compound  symmetry  method  atomic volume [Å^3/atom]  measured
Al3CrO6 (aluminum chromium oxide)  Cm, No. 8  r²SCAN+U  9.7  -
NaHoS2 (sodium holmium sulfide)  R-3m, No. 166  DFT-r2SCAN  22.3  volume 22.39 Å³/atom (293 K, diffraction)
KNiCl3 (potassium nickel chloride)  Pm-3m, No. 221  r²SCAN+rVV10  21.7  KNiCl3 (P63cm): volume 23.80 Å³/atom (diffraction)
Fe2Sr4Te4I5  I4/m, No. 87  r²SCAN+rVV10  35.1  -
Hf3Si2 (hafnium silicide)  P4/mbm, No. 127  DFT-PBE  18.1  -
Co4InO8  F-43m  r²SCAN+U  10.5  -
YbNaTeBr  P4/mmm, No. 123  r²SCAN+rVV10  28.9  -
Y7Ir5Te8 (yttrium iridium telluride)  Amm2, No. 38  r²SCAN+rVV10  26.5  -
CuGd11SiS15  P1, No. 1  DFT-r2SCAN  21.5  -
LiFe2O3  P-1  r²SCAN+U  9.2  -
MgPdBr6 (magnesium palladium bromide)  R-3, No. 148  r²SCAN+rVV10  25.7  -
MgMnPd2Te2 (magnesium manganese palladium telluride)  P-4m2, No. 115  DFT-r2SCAN  21.2  -